Calculated properties

Br2 Ge1 Se1 Sr4 (space group P2/m, no. 10)
functional: TASK
median of the optical transition energies: 5.459 eV

Ge1 Si10 Sn3 (space group R3m, no. 160)
functional: MS2
average electron effective mass: 0.31 m_e

Al3 Ca2 Ga1 Te8 (space group C2, no. 5)
functional: DFT-PBEsol
remark: doubtful: it relaxed to a cell whose proportions differ from the given one's by over 8%
average electron effective mass: 0.50 m_e

Cd1 Mg1 Te2 (space group Cm, no. 8)
functional: r²SCAN0
theoretical band gap E$_{g}$: 3.24 eV

Cr1 Pd5 Te1 (space group P4/mmm, no. 123), at a pressure of 4 GPa
functional: DFT-PBEsol
magnetic moment per atom: 0.00 μ_B/atom

Sn2Cd3SeTe4 (space group Cm)
functional: M06-SX
theoretical band gap E$_{g}$: 1.23 eV

ScBi2SeS3Cl (space group Cm), -0.75% biaxial strain in the (001) plane
functional: DFT-HSE06
remark: doubtful: a label or description may not fit the structure that was computed
lattice parameter a: 12.56 Å
cell length c: 9.643 Å
theoretical density: 5.576 g/cm^3
avg. NN distance r$_{NN}$: 2.684 Å
shortest Cl–neighbor distance in the first coordination shell: 3.131 Å
maximum distance from Cl to its first-shell neighbors: 4.087 Å

CF2OS (space group P21/c)
functional: rVV10
remark: doubtful
hole eff. mass (directional harmonic avg.): 3.027 m_e

Mn1 Pt2 Sn1 (space group Fm-3m, no. 225)
functional: DFT-PBEsol
remark: without LO-TO splitting
highest optical phonon frequency at Γ: 179 cm-1

Hg1 Sc4 Zr1 (space group P4/mmm, no. 123)
functional: DFT-PBEsol
C33: 94.95 GPa
C44: 54.39 GPa
ν (Hill average): 0.289
polycrystalline longitudinal sound velocity: 4.420 km s⁻¹
aggregate shear-wave velocity V$_{S}$: 2.407 km s⁻¹
elastic-constant Debye temperature T$_{D}$: 283.3 K

Co6 Pt1 Rh1 (space group P4/mmm, no. 123), -1.5% biaxial strain parallel to (100)
functional: DFT-PBEsol
average DOS within approximately ±0.2 eV of the Fermi level: 1.280 states/eV per atom
spin polarisation in the vicinity of the Fermi level: -48.02 %
largest local spin magnetic moment μ$_{spin}$: 1.765 μB
mean in-plane normal stress in the tension-positive convention: -4.395 GPa

Ca1 Cl2 Hg1 O2 Pb1 (space group Cm, no. 8)
functional: MACE-MPA-0 (machine-learned potential)
formation energy from the elements: -1.64 eV atom⁻¹

C2 Hg1 N2 Se2 (space group C2/m, no. 12)
functional: r²SCAN+D4
cell volume per atom: 21.5 Å³ per atom

Al1 Cd1 Ga1 S1 Se2 Te1 (space group P1, no. 1)
functional: DFT-PBEsol
theoretical density: 4.791 g/cm^3
avg. NN distance r$_{NN}$: 2.412 Å
lattice parameter a: 6.729 Å
b-axis lattice constant: 8.259 Å
cell length c: 10.67 Å
mean distance between the cadmium site and the 4 closest atoms: 2.662 Å

C1 Hf1 Ta2 (space group Cmmm, no. 65), Cmmm site ordering, fraction of unlike pairs = 67%
functional: DFT-r2SCAN
average DOS within approximately ±0.4 eV of the Fermi level: 0.464 states/eV per atom

Ba2LaBiO6 (space group C2/m)
functional: DFT-PBEsol
bulk modulus K: 114 GPa

Ir1 Ni1 P1 (space group P4/nmm, no. 129)
functional: DFT-r2SCAN
cell volume per atom: 12.1 Å³ per atom

Cr1 N5 W3 Zr1 (space group R3m, no. 160)
functional: PBEsol+DMFT
maximum dynamically screened moment of a d shell in the paramagnetic state: 2.779 μB
maximum short-time (τ = 0) d-shell moment: 3.026 μB

Al4 Co1 Rh1 (space group Cmmm, no. 65)
functional: DFT-PBEsol
average DOS within approximately ±0.2 eV of the Fermi level: 0.406 states/eV per atom

Ga8As3Sb5 (space group P3m1)
functional: DFT-PBEsol
formation energy from the elements: -0.15 eV atom⁻¹

Ni5 Ru4 (space group I4/mmm, no. 139), cell parameters taken from Ru$_{4}$Ir$_{5}$
functional: DFT (LDA)
magnetic moment per atom: 0.00 μ_B/atom

Ge1 O4 Zn2 (space group I-42d, no. 122)
functional: DFT-PBEsol
bulk modulus K: 110 GPa
experiment: Ge1 O4 Zn2 (R-3): bulk modulus = 117.8 GPa (powder, 295 K, synchrotron X-ray diffraction in a diamond anvil cell)

La2 O2 Y1 (space group I4/mmm, no. 139)
functional: DFT-HSE06
bulk modulus K: 42 GPa

scheelite ZrGeO$_{4}$, (001) biaxial strain, ε$_{∥}$ = -1.5%, ε$_{⊥}$ = 0
functional: GLLB-SC
average electron effective mass: 0.91 m_e

K2 Mg1 P2 Rb2 (space group R-3m, no. 166)
functional: PET-OMat-S (machine-learned potential)
cell volume per atom: 39.6 Å³ per atom

Co2AgAl (space group P4/mmm)
functional: DFT-r2SCAN
average DOS within approximately ±0.2 eV of the Fermi level: 0.732 states/eV per atom
mean magnitude of the group velocity on the Fermi surface: 3.253 10⁵ m/s
spin polarisation in the vicinity of the Fermi level: -56.25 %
largest local spin magnetic moment μ$_{spin}$: 1.500 μB

O4 Pt1 Sn1 (space group P2/m, no. 10)
functional: GW (G0W0@r²SCAN)
theoretical minimum vertical band gap: 1.718 eV

Fe4CoNi15 (space group P4/mmm)
functional: DFT-PBEsol
frequency of the lowest Γ-point optical mode (negative values denote imaginary frequencies): 74.63 cm-1

Ge2 Lu2 O5 (space group P-3m1, no. 164), cell parameters taken from Sc$_{2}$Ge$_{2}$O$_{5}$
functional: DFT (LDA)
hole eff. mass (directional harmonic avg.): 1.096 m_e

K4ZnAsP (space group R3m)
functional: DFT (LDA)
theoretical band gap E$_{g}$: 0.71 eV

Ag1 Au1 Cu4 (space group C2/m, no. 12)
functional: optB86b-vdW
average DOS within approximately ±0.4 eV of the Fermi level: 0.281 states/eV per atom

C1 Cl2 F2 (space group Fdd2, no. 43), at a pressure of 2 GPa
functional: B1WC
theoretical minimum vertical band gap: 7.366 eV